Relaxed structures from a DFT study of Co on Ba's site in BaTiO3 (P4mm)

They can include metastable forms and reference structures, such as a clean host or a free molecule. Learned potentials proposed many of the starting structures, and made any amorphous part.

A periodic cell (11 Ba, 1 Co, 36 O and 12 Ti atoms, charge +3, net moment 2 μB), relaxed in DD-RSH-CAM with forces of up to 0.12 eV/Å left:
60
Lattice="-3.972 -7.944 -4.1134 3.972 -7.944 4.1134 -7.944 3.972 4.1134" pbc="T T T"
Ti -5.903 -5.797 -2.221
O -1.952 -11.945 -1.999
O -3.973 -9.942 -2.008
O -5.949 -7.954 -2.034
O -1.96 -7.941 -2.004
O -7.945 -5.961 -1.97
O -3.996 -5.943 -2.007
O -1.957 -3.943 -2.01
Ba -3.99 -7.94 -0.065
Ba -7.971 -3.976 -0.009
Ba -4.011 -4.007 -0.032
O -2.05 -13.788 0.15
O -9.887 -6.008 0.141
O -1.989 -5.992 0.143
O -2.028 -2.089 0.085
O -2.004 -9.911 0.189
O -5.97 -5.981 0.16
O -5.951 -1.966 0.152
O -5.976 -9.956 0.269
Ti -1.987 -2.118 1.83
Ti -1.994 -9.88 1.946
Ti -2.056 -6.021 1.907
Ti -10.047 -5.871 1.87
Ti -6.048 -5.938 1.926
Ti -10.001 -2.075 1.883
Ti -6.03 -2.01 1.915
Ti 1.88 -10.056 1.997
Ti -5.854 -9.822 2.024
Ti 1.866 -5.843 2.002
O -1.979 -11.896 2.131
O -3.989 -9.956 2.148
O 0.02 -9.89 2.112
O -5.995 -7.969 2.147
O -1.987 -7.955 2.131
O -3.925 -5.984 2.1
O 0.041 -6.012 2.12
O -7.897 -5.944 2.12
O -5.931 -3.958 2.08
O -1.955 -3.987 2.086
O -7.901 -1.995 2.105
O -3.878 -1.925 2.102
O -5.985 0.026 2.136
O -6.158 -11.923 2.316
O -7.934 -10.15 2.322
O 2.219 -7.941 2.337
Ba -3.969 -3.965 3.856
Ba -7.958 -7.925 4.065
Ba -3.967 -7.91 4.102
Ba 0.035 -7.95 4.096
Ba -7.94 -3.969 4.053
Ba -0.034 -3.934 4.066
Ba -7.952 -0.024 4.061
Ba -3.986 -0.032 4.13
O -5.911 -9.884 4.267
O -5.924 -5.917 4.331
O -5.915 -2.022 4.334
O -1.988 -5.93 4.351
Ti -1.854 -6.071 6.118
O -3.965 -5.744 6.403
Co -3.958 -3.978 6.786

A periodic cell (11 Ba, 1 Co, 36 O and 12 Ti atoms, net moment 1 μB), relaxed in DD-RSH-CAM with forces of up to 0.13 eV/Å left:
60
Lattice="-3.972 -7.944 -4.1134 3.972 -7.944 4.1134 -7.944 3.972 4.1134" pbc="T T T"
Ti -5.895 -6.029 -2.198
O -1.964 -11.953 -1.979
O -3.957 -9.958 -1.966
O -5.978 -7.934 -1.964
O -1.949 -7.946 -1.969
O -7.973 -5.948 -1.977
O -3.964 -5.923 -1.967
O -1.964 -3.929 -1.991
Ba -3.98 -7.948 -0.038
Ba -7.97 -3.985 -0.037
Ba -3.992 -3.978 -0.029
O -1.981 -5.967 0.15
O -2.015 -2.015 0.138
O -2.022 -13.864 0.174
O -5.957 -9.937 0.217
O -1.994 -9.927 0.18
O -9.896 -6.005 0.166
O -5.963 -5.976 0.172
O -5.964 -1.97 0.151
Ti -6.031 -5.962 1.948
Ti -2.025 -5.981 1.93
Ti -10.018 -5.902 1.907
Ti -9.98 -2.052 1.911
Ti -5.998 -1.991 1.931
Ti -1.966 -1.953 1.881
Ti -1.996 -9.964 1.958
Ti -5.926 -9.901 1.991
O -1.975 -11.878 2.135
O -3.982 -9.937 2.141
O 0.021 -9.908 2.119
O -5.974 -7.96 2.144
O -1.979 -7.927 2.13
O -7.906 -5.959 2.128
O -3.938 -5.964 2.111
O 0.037 -5.979 2.119
O -5.95 -3.966 2.105
O -1.968 -3.972 2.106
O -7.917 -1.987 2.123
O -3.96 -1.971 2.106
O -5.983 0.021 2.128
O -6.03 -11.914 2.239
O -7.928 -10.036 2.207
O 2.065 -7.939 2.225
Ba -3.96 -3.958 3.895
Ba -7.965 -7.976 4.078
Ba -3.966 -7.92 4.091
Ba 0.029 -7.946 4.077
Ba -7.946 -3.977 4.084
Ba -0.016 -3.974 4.082
Ba -7.965 0.028 4.072
Ba -3.982 -0.023 4.082
O -5.915 -9.886 4.282
O -5.946 -5.938 4.28
O -1.982 -5.938 4.303
O -5.946 -2 4.285
Ti -6.004 -6.003 6.072
Ti -1.926 -5.994 6.088
Ti -6.021 -1.941 6.074
O -3.968 -5.85 6.307
Co -3.984 -3.975 6.859

A periodic cell (11 Ba, 1 Co, 36 O and 12 Ti atoms, net moment 3 μB), relaxed in DD-RSH-CAM with forces of up to 0.12 eV/Å left:
60
Lattice="-3.972 -7.944 -4.1134 3.972 -7.944 4.1134 -7.944 3.972 4.1134" pbc="T T T"
Ti -5.894 -6.035 -2.197
O -1.965 -11.943 -1.991
O -3.955 -9.951 -1.969
O -5.975 -7.931 -1.965
O -1.956 -7.944 -1.968
O -7.973 -5.947 -1.985
O -3.965 -5.929 -1.967
O -1.969 -3.937 -1.999
Ba -3.981 -7.947 -0.031
Ba -7.972 -3.985 -0.043
Ba -3.981 -3.976 -0.022
O -1.983 -5.965 0.149
O -1.996 -1.992 0.141
O -2.002 -13.886 0.17
O -5.958 -9.929 0.204
O -1.993 -9.926 0.174
O -9.922 -5.976 0.161
O -5.96 -5.969 0.169
O -5.959 -1.975 0.152
Ti -6.032 -5.957 1.949
Ti -2.031 -5.979 1.932
Ti -10.025 -5.9 1.91
Ti -9.982 -2.054 1.916
Ti -5.997 -1.996 1.935
Ti -1.978 -1.96 1.891
Ti -1.996 -9.968 1.953
Ti -5.937 -9.9 1.978
O -1.974 -11.878 2.134
O -3.983 -9.94 2.137
O 0.024 -9.906 2.117
O -5.969 -7.958 2.141
O -1.98 -7.925 2.13
O -7.904 -5.954 2.124
O -3.934 -5.962 2.117
O 0.042 -5.977 2.117
O -5.948 -3.966 2.11
O -1.962 -3.964 2.111
O -7.917 -1.991 2.116
O -3.953 -1.969 2.106
O -5.976 0.018 2.122
O -6.034 -11.915 2.201
O -7.928 -10.013 2.198
O 2.073 -7.939 2.185
Ba -3.963 -3.958 3.965
Ba -7.967 -7.974 4.073
Ba -3.972 -7.935 4.084
Ba 0.03 -7.947 4.066
Ba -7.95 -3.972 4.087
Ba -0.008 -3.977 4.078
Ba -7.971 0.021 4.064
Ba -3.982 -0.01 4.078
O -5.94 -9.917 4.279
O -5.946 -5.947 4.272
O -1.982 -5.947 4.291
O -5.944 -1.988 4.275
Ti -5.994 -6.006 6.066
Ti -1.933 -5.996 6.075
Ti -6.013 -1.941 6.065
O -3.97 -5.875 6.295
Co -3.978 -3.978 7.04

A periodic cell (12 Ba, 36 O and 12 Ti atoms), relaxed in DD-RSH-CAM with forces of up to 0.11 eV/Å left:
60
Lattice="-3.972 -7.944 -4.1134 3.972 -7.944 4.1134 -7.944 3.972 4.1134" pbc="T T T"
Ti -5.951 -6.02 -2.171
O -1.987 -11.892 -1.991
O -3.995 -9.918 -1.997
O -5.953 -7.886 -1.995
O -1.982 -7.909 -1.993
O -7.941 -5.937 -2.004
O -3.963 -5.94 -1.996
O -1.976 -3.938 -1.995
Ba -3.959 -7.962 -0.044
Ba -7.939 -3.978 -0.041
Ba -3.958 -3.979 -0.038
O -1.985 -9.922 0.148
O -1.977 -5.95 0.15
O -5.953 -5.948 0.149
O -1.979 -13.894 0.155
O -5.956 -9.919 0.154
O -9.925 -5.955 0.165
O -5.951 -1.976 0.156
O -1.98 -1.98 0.153
Ti -5.949 -9.952 1.94
Ti -1.97 -9.994 1.942
Ti -5.909 -5.98 1.937
Ti -1.948 -6.016 1.937
Ti -9.927 -2.022 1.947
Ti -5.945 -2.014 1.939
Ti -1.952 -2.049 1.946
Ti -9.883 -5.993 1.954
O -5.955 -11.888 2.121
O -1.98 -11.866 2.119
O -7.939 -9.921 2.122
O -3.969 -9.913 2.108
O -0.005 -9.911 2.117
O -5.957 -7.915 2.117
O -1.982 -7.887 2.114
O 1.993 -7.913 2.124
O -7.968 -5.951 2.117
O -3.992 -5.943 2.113
O -0.006 -5.943 2.115
O -5.958 -3.953 2.12
O -1.991 -3.929 2.12
O -7.932 -1.973 2.116
O -3.979 -1.974 2.121
O -5.952 0.035 2.116
Ba -7.928 -7.958 4.077
Ba -3.96 -7.957 4.073
Ba 0.014 -7.963 4.076
Ba -7.926 -3.987 4.071
Ba -3.965 -3.976 4.079
Ba 0.003 -3.979 4.075
Ba -7.927 -0.007 4.067
Ba -3.963 -0.013 4.07
O -5.948 -9.925 4.27
O -5.951 -5.952 4.27
O -1.979 -5.948 4.262
O -5.953 -1.979 4.28
Ti -1.969 -5.982 6.049
Ti -5.937 -5.99 6.056
Ti -5.942 -2.017 6.066
O -3.975 -5.942 6.228
Ba -3.958 -3.992 8.19

A periodic cell (11 Ba, 1 Co, 36 O and 12 Ti atoms, charge +3, net moment 4 μB), relaxed in HSE06 with forces of up to 0.12 eV/Å left:
60
Lattice="-3.972 -7.944 -4.1134 3.972 -7.944 4.1134 -7.944 3.972 4.1134" pbc="T T T"
Ti -5.858 -6.109 -2.224
O -1.958 -11.89 -1.989
O -1.977 -8 -1.988
O -5.958 -7.941 -1.993
O -7.98 -5.93 -1.997
O -3.952 -5.938 -1.978
O -1.945 -3.922 -2.014
Ti -1.812 -9.931 -1.874
Ba -3.969 -7.965 -0.02
Ba -7.959 -4.016 -0.029
Ba -3.97 -4.022 -0.049
O -1.979 -9.936 0.059
O -1.963 -5.969 0.138
O -5.967 -1.974 0.077
O -2.083 -2.026 0.069
O -2.023 -13.848 0.155
O -5.991 -9.944 0.247
O -9.9 -6.015 0.16
O -5.972 -5.991 0.172
Ti -2.098 -2.001 1.824
Ti -1.965 -6.052 1.919
Ti -5.886 -5.967 1.946
Ti -9.971 -2.114 1.914
Ti -6.033 -2.025 1.885
Ti -1.961 -10.03 2.009
Ti -5.886 -9.869 2.011
O -1.956 -11.829 2.114
O -3.974 -9.958 2.11
O -0.003 -9.878 2.082
O -1.986 -7.886 2.102
O -3.978 -5.95 2.089
O 0.045 -5.978 2.122
O -5.957 -3.961 2.075
O -1.903 -3.88 2.103
O -7.9 -2.011 2.112
O -3.978 -1.958 2.08
O -0.034 -2.001 2.108
O -5.999 0.035 2.11
O -5.987 -7.962 2.154
O -7.948 -5.967 2.163
O -6.138 -11.938 2.31
O -7.93 -10.103 2.296
O 2.175 -7.907 2.256
Ba -3.955 -3.955 3.871
Ba -7.905 -8.031 4.134
Ba -3.966 -7.939 4.093
Ba 0.03 -7.949 4.062
Ba -7.88 -3.95 4.118
Ba -0.016 -3.997 4.142
Ba -7.964 0.032 4.074
Ba -3.935 -0.045 4.066
O -5.887 -9.917 4.29
O -5.922 -5.923 4.283
O -2.002 -5.923 4.26
O -5.912 -1.983 4.321
Ti -1.893 -6.041 6.047
Ti -6.006 -6.057 6.088
Ti -6.014 -1.923 6.098
O -3.977 -5.76 6.382
Co -3.975 -3.967 6.776

A periodic cell (11 Ba, 1 Co, 36 O and 12 Ti atoms, charge +1, net moment 4 μB), relaxed in HSE06:
60
Lattice="-3.972 -7.944 -4.1134 3.972 -7.944 4.1134 -7.944 3.972 4.1134" pbc="T T T"
Ti -5.864 -6.039 -2.201
O -1.95 -11.949 -1.984
O -3.954 -9.96 -1.974
O -5.982 -7.927 -1.972
O -1.945 -7.943 -1.98
O -7.983 -5.927 -1.982
O -3.958 -5.919 -1.977
O -1.949 -3.926 -1.997
Ba -3.977 -7.945 -0.053
Ba -7.968 -3.987 -0.037
Ba -3.99 -3.985 -0.018
O -1.982 -5.968 0.136
O -5.965 -1.97 0.146
O -2.02 -2.014 0.131
O -2.022 -13.863 0.165
O -5.97 -9.942 0.209
O -1.992 -9.926 0.164
O -9.9 -6.002 0.156
O -5.967 -5.974 0.158
Ti -1.989 -9.971 1.949
Ti -2.052 -5.991 1.927
Ti -10.03 -5.89 1.903
Ti -6.047 -5.941 1.943
Ti -9.962 -2.066 1.909
Ti -5.998 -2.003 1.932
Ti -1.979 -1.964 1.881
Ti -5.891 -9.854 1.988
Ti 1.898 -5.872 1.965
O -1.966 -11.867 2.136
O -3.996 -9.957 2.133
O 0.032 -9.889 2.114
O -5.988 -7.973 2.141
O -1.986 -7.932 2.131
O -7.905 -5.955 2.129
O -3.943 -5.972 2.108
O 0.047 -5.993 2.12
O -5.955 -3.968 2.099
O -1.959 -3.97 2.107
O -7.919 -1.99 2.123
O -3.963 -1.963 2.104
O -5.993 0.03 2.125
O -6.112 -11.917 2.263
O -7.933 -10.086 2.262
O 2.147 -7.937 2.253
Ba -3.959 -3.958 3.902
Ba -7.968 -7.975 4.082
Ba -3.958 -7.925 4.086
Ba 0.028 -7.948 4.079
Ba -7.953 -3.97 4.085
Ba -0.014 -3.972 4.08
Ba -7.973 0.019 4.078
Ba -3.976 -0.018 4.079
O -5.911 -9.891 4.274
O -5.935 -5.935 4.277
O -1.992 -5.934 4.297
O -5.935 -2.001 4.283
Ti -6.026 -6.045 6.074
Ti -1.892 -6.029 6.089
O -3.977 -5.802 6.358
Co -3.979 -3.977 6.897

A periodic cell (11 Ba, 1 Co, 36 O and 12 Ti atoms, charge +1, net moment 2 μB), relaxed in HSE06:
60
Lattice="-3.972 -7.944 -4.1134 3.972 -7.944 4.1134 -7.944 3.972 4.1134" pbc="T T T"
Ti -5.866 -6.043 -2.2
O -1.942 -11.958 -1.977
O -3.949 -9.961 -1.972
O -5.984 -7.922 -1.97
O -1.942 -7.943 -1.978
O -7.992 -5.919 -1.978
O -3.959 -5.916 -1.975
O -1.94 -3.918 -1.992
Ba -3.981 -7.948 -0.056
Ba -0.022 -11.953 -0.022
Ba -7.973 -3.987 -0.032
Ba -3.993 -3.986 -0.025
O -1.98 -5.97 0.137
O -5.967 -1.965 0.146
O -2.03 -2.024 0.134
O -2.034 -13.852 0.171
O -5.977 -9.948 0.217
O -1.992 -9.925 0.166
O -9.889 -6.014 0.162
O -5.971 -5.976 0.157
Ti -1.989 -9.975 1.95
Ti -2.049 -6.001 1.926
Ti -10.031 -5.894 1.905
Ti -6.051 -5.944 1.942
Ti -9.964 -2.066 1.911
Ti -6.006 -2.001 1.931
Ti -1.983 -1.971 1.879
Ti -5.895 -9.859 1.994
Ti 1.904 -5.879 1.972
O -1.965 -11.858 2.141
O -4.001 -9.96 2.134
O 0.035 -9.879 2.114
O -5.996 -7.978 2.143
O -1.988 -7.928 2.132
O -7.899 -5.956 2.136
O -3.939 -5.975 2.1
O 0.054 -6.002 2.122
O -5.956 -3.968 2.091
O -1.957 -3.966 2.103
O -7.916 -1.989 2.129
O -3.963 -1.96 2.101
O -6 0.034 2.126
O -6.141 -11.917 2.281
O -7.934 -10.116 2.281
O 2.181 -7.938 2.269
Ba -3.96 -3.959 3.856
Ba -3.96 -7.925 4.085
Ba 0.034 -7.946 4.084
Ba -7.952 -3.972 4.084
Ba -0.014 -3.973 4.079
Ba -7.97 0.023 4.085
Ba -3.978 -0.018 4.077
O -5.899 -9.88 4.28
O -5.927 -5.929 4.282
O -2 -5.928 4.302
O -5.928 -2.007 4.288
Ti -6.022 -6.038 6.08
Ti -1.899 -6.027 6.094
O -3.977 -5.768 6.378
Co -3.972 -3.972 6.765

A periodic cell (11 Ba, 1 Co, 36 O and 12 Ti atoms, charge -1, net moment 2 μB), relaxed in HSE06 with forces of up to 0.13 eV/Å left:
60
Lattice="-3.972 -7.944 -4.1134 3.972 -7.944 4.1134 -7.944 3.972 4.1134" pbc="T T T"
Ti -5.934 -6.003 -2.188
O -1.963 -11.943 -1.986
O -3.936 -9.948 -1.958
O -5.968 -7.923 -1.957
O -1.956 -7.93 -1.972
O -7.956 -5.946 -1.982
O -3.946 -5.932 -1.975
O -1.966 -3.962 -2.003
Ba -3.997 -7.952 -0.029
Ba -7.968 -3.988 -0.036
Ba -3.984 -3.971 -0.017
O -5.95 -9.926 0.133
O -1.97 -9.924 0.147
O -1.973 -5.961 0.137
O -5.955 -5.944 0.146
O -5.944 -1.971 0.135
O -2.025 -13.877 0.164
O -9.913 -5.989 0.157
O -1.987 -2.003 0.156
Ti -2.02 -5.972 1.936
Ti -10.01 -5.898 1.92
Ti -10.008 -2.041 1.904
Ti -6.011 -2.004 1.939
Ti -1.983 -1.947 1.934
Ti -2.033 -9.954 1.954
Ti -5.964 -9.929 2
Ti -6.027 -5.99 1.953
O -1.949 -11.911 2.126
O -3.879 -9.935 2.131
O 0.057 -9.923 2.125
O -1.955 -7.922 2.126
O -5.969 -7.848 2.138
O 0.032 -5.978 2.131
O -7.928 -5.922 2.121
O -3.921 -5.942 2.116
O -1.951 -3.975 2.116
O -5.938 -3.926 2.123
O -7.913 -1.984 2.104
O -3.936 -1.966 2.111
O -5.967 0.007 2.136
O 2.055 -7.974 2.192
Ba -3.955 -3.944 3.971
Ba -7.975 -7.968 4.07
Ba 0.036 -7.952 4.075
Ba -3.972 -7.93 4.083
Ba -7.948 -3.967 4.089
Ba -0.026 -3.961 4.081
Ba -7.969 0.029 4.076
Ba -3.97 -0.018 4.085
O -5.93 -9.903 4.238
O -1.981 -5.961 4.282
O -5.948 -5.942 4.257
O -5.955 -1.987 4.267
Ti -6.012 -6.006 6.064
Ti -1.954 -5.995 6.082
Ti -6.003 -1.939 6.074
O -3.977 -5.909 6.298
O -2.096 -4.052 6.328
O -4.047 -2.11 6.329
Co -4.009 -4.014 7.034

A periodic cell (11 Ba, 1 Co, 36 O and 12 Ti atoms, charge +1, net moment 2 μB), relaxed in DD-RSH-CAM with forces of up to 0.10 eV/Å left:
60
Lattice="-3.972 -7.944 -4.1134 3.972 -7.944 4.1134 -7.944 3.972 4.1134" pbc="T T T"
Ti -5.87 -6.027 -2.202
O -1.951 -11.964 -1.978
O -3.955 -9.961 -1.976
O -5.984 -7.927 -1.974
O -1.948 -7.946 -1.981
O -7.995 -5.926 -1.977
O -3.96 -5.92 -1.977
O -1.945 -3.915 -1.992
Ba -3.981 -7.946 -0.057
Ba -7.969 -3.987 -0.032
Ba -3.99 -3.981 -0.034
O -1.982 -5.975 0.146
O -2.026 -2.021 0.141
O -2.033 -13.852 0.178
O -5.975 -9.947 0.229
O -1.994 -9.925 0.179
O -9.89 -6.011 0.169
O -5.97 -5.978 0.167
O -5.969 -1.967 0.151
Ti -2.04 -5.99 1.922
Ti -10.017 -5.892 1.904
Ti -6.042 -5.947 1.938
Ti -9.963 -2.062 1.907
Ti -6.001 -2 1.925
Ti -1.964 -1.949 1.875
Ti -1.992 -9.962 1.952
Ti -5.896 -9.858 1.996
O -1.966 -11.864 2.137
O -4.002 -9.959 2.135
O 0.036 -9.884 2.114
O -5.992 -7.979 2.142
O -1.99 -7.935 2.13
O -7.903 -5.956 2.132
O -3.942 -5.973 2.098
O 0.052 -6.003 2.12
O -5.955 -3.97 2.087
O -1.964 -3.981 2.099
O -7.917 -1.992 2.126
O -3.971 -1.966 2.099
O -5.998 0.035 2.125
O -6.139 -11.917 2.278
O -7.934 -10.113 2.276
O 2.175 -7.94 2.267
Ba -3.958 -3.957 3.843
Ba -7.965 -7.976 4.086
Ba -3.96 -7.922 4.087
Ba 0.033 -7.946 4.083
Ba -7.949 -3.972 4.076
Ba -0.016 -3.972 4.074
Ba -7.969 0.02 4.082
Ba -3.976 -0.019 4.076
O -5.901 -9.881 4.284
O -5.929 -5.93 4.295
O -1.999 -5.931 4.315
O -5.93 -2.008 4.3
Ti -6.024 -6.035 6.081
Ti -1.902 -6.029 6.095
Ti -6.039 -1.91 6.085
O -3.975 -5.771 6.376
Co -3.974 -3.972 6.766

A periodic cell (11 Ba, 1 Co, 36 O and 12 Ti atoms, charge +1, net moment 4 μB), relaxed in DD-RSH-CAM with forces of up to 0.12 eV/Å left:
60
Lattice="-3.972 -7.944 -4.1134 3.972 -7.944 4.1134 -7.944 3.972 4.1134" pbc="T T T"
Ti -5.867 -6.038 -2.203
O -1.955 -11.953 -1.985
O -3.953 -9.955 -1.977
O -5.977 -7.927 -1.974
O -1.95 -7.945 -1.982
O -7.988 -5.931 -1.981
O -3.961 -5.924 -1.98
O -1.956 -3.923 -2
Ba -3.976 -7.944 -0.049
Ba -7.964 -3.988 -0.038
Ba -3.988 -3.982 -0.028
O -1.983 -5.972 0.142
O -2.02 -2.015 0.135
O -2.023 -13.863 0.173
O -5.966 -9.939 0.222
O -1.994 -9.923 0.174
O -9.9 -6.003 0.164
O -5.964 -5.975 0.166
O -5.966 -1.969 0.152
Ti -1.99 -9.968 1.948
Ti -2.046 -5.991 1.921
Ti -10.028 -5.893 1.903
Ti -6.045 -5.942 1.941
Ti -9.963 -2.066 1.908
Ti -6 -2.002 1.927
Ti -1.977 -1.962 1.874
Ti -5.891 -9.853 1.991
O -1.965 -11.862 2.132
O -3.996 -9.954 2.135
O 0.031 -9.891 2.11
O -5.986 -7.973 2.14
O -1.985 -7.928 2.128
O -7.899 -5.955 2.125
O -3.937 -5.965 2.106
O 0.05 -5.994 2.118
O -5.949 -3.968 2.095
O -1.964 -3.969 2.104
O -7.917 -1.991 2.119
O -3.962 -1.968 2.102
O -5.995 0.028 2.123
O -6.115 -11.918 2.271
O -7.932 -10.09 2.268
O 2.149 -7.936 2.258
Ba -3.958 -3.957 3.886
Ba -7.971 -7.973 4.074
Ba -3.962 -7.921 4.085
Ba 0.029 -7.949 4.078
Ba -7.949 -3.971 4.079
Ba -0.015 -3.974 4.077
Ba -7.976 0.016 4.076
Ba -3.978 -0.019 4.077
O -5.911 -9.891 4.282
O -5.938 -5.936 4.285
O -1.992 -5.937 4.308
O -5.936 -2 4.291
Ti -6.027 -6.042 6.072
Ti -1.895 -6.032 6.089
Ti -6.045 -1.902 6.076
O -3.978 -5.799 6.366
Co -3.977 -3.977 6.888

A periodic cell (11 Ba, 1 Co, 36 O and 12 Ti atoms, charge -1, net moment 4 μB), relaxed in DD-RSH-CAM with forces of up to 0.15 eV/Å left:
60
Lattice="-3.972 -7.944 -4.1134 3.972 -7.944 4.1134 -7.944 3.972 4.1134" pbc="T T T"
Ti -5.943 -6.002 -2.188
O -1.965 -11.937 -1.988
O -3.936 -9.946 -1.962
O -5.967 -7.921 -1.963
O -1.958 -7.93 -1.979
O -7.948 -5.948 -1.985
O -3.945 -5.932 -1.979
O -1.968 -3.962 -2.003
Ba -3.997 -7.953 -0.033
Ba -7.971 -3.986 -0.045
Ba -3.983 -3.969 -0.015
O -5.949 -9.926 0.126
O -1.972 -5.964 0.14
O -5.942 -1.972 0.144
O -2.024 -13.878 0.172
O -1.966 -9.924 0.153
O -9.914 -5.991 0.163
O -5.955 -5.942 0.15
O -1.983 -1.999 0.168
Ti -6.03 -5.981 1.946
Ti -2.017 -5.971 1.93
Ti -10.014 -5.9 1.918
Ti -10.015 -2.042 1.901
Ti -6.012 -1.999 1.934
Ti -1.983 -1.944 1.942
Ti -2.03 -9.955 1.951
Ti -5.967 -9.929 1.998
O -1.947 -11.906 2.12
O -3.864 -9.931 2.128
O 0.055 -9.923 2.126
O -1.953 -7.919 2.12
O -5.964 -7.831 2.136
O 0.032 -5.978 2.128
O -7.923 -5.921 2.115
O -3.912 -5.941 2.115
O -1.948 -3.978 2.114
O -5.937 -3.931 2.125
O -7.905 -1.988 2.099
O -3.932 -1.967 2.111
O -5.966 0.002 2.135
O 2.053 -7.974 2.199
Ba -3.953 -3.945 3.967
Ba -7.974 -7.964 4.066
Ba 0.031 -7.953 4.072
Ba -3.975 -7.932 4.074
Ba -7.949 -3.967 4.083
Ba -0.028 -3.962 4.073
Ba -7.97 0.025 4.075
Ba -3.97 -0.02 4.077
O -5.938 -9.908 4.245
O -1.98 -5.967 4.297
O -5.949 -5.941 4.276
O -5.957 -1.987 4.279
Ti -6.016 -6.007 6.07
Ti -1.963 -5.994 6.087
Ti -6.003 -1.943 6.074
O -3.974 -5.915 6.301
O -2.097 -4.067 6.331
O -4.062 -2.108 6.334
Co -4.009 -4.016 7.045
